Crystal  Symmetry  System  Method  Remark  Calculated E_g [eV]  lab value
α-Si3N4  P31c  -1% biaxial strain in the (11-20) plane  PBEsol  -  4.43  unstrained Si3N4 (P31c): optical gap = 5.6 eV (powder, diffuse reflectance edge)
CdCu2S2SnTe2  Fmm2  under biaxial strain of +3% in the (001) plane  HSE06+D3(BJ)-ATM  -  0.53  -
2H delafossite copper gallium oxide  -  under biaxial strain of +1.6% in the (0001) plane, other dimensions fixed  HSE06+D3(BJ)  -  2.07  unstrained CuGaO2 (delafossite): optical gap = 3.6 eV (direct absorption edge)
Ga4PAs3  Amm2  -  HSEsol  -  1.27  Ga4PAs3 (alloy, F-43m): band gap = 1.72 eV (film, photoluminescence)
BFe2Ni  I-4  under biaxial strain of +1% in the (001) plane  PBEsol  -  0.00  -
Mo3SnS4Se4  Pmm2  -  GFN1-xTB (tight binding)  doubtful: it relaxed to a cell whose proportions differ from the given one's by over 8%  0.00  -
tungsten disilicide  Fm-3m  -  PBE  -  0.00  WSi2 (hexagonal, P6222): band gap = 0.4 eV (film, from temperature dependence of resistivity, resistivity versus temperature)
ordered AlP0.5As0.5  P3m1  -  GW (G0W0 from PBE)  -  2.00  -
As6B5Ga  Pmm2  -  HSE06@PBE  -  1.04  -
Al2AsGa2N2P  P2  under biaxial strain of +1.5% in the (001) plane  AM05  -  0.00  -
hexagonal LiZnSb  P63mc  at 3 GPa  r²SCAN+rVV10  -  0.73  -
AgIn2Sn2  I4/mmm  -1% uniaxial strain along [110]  PBE+D3(BJ)  -  0.00  -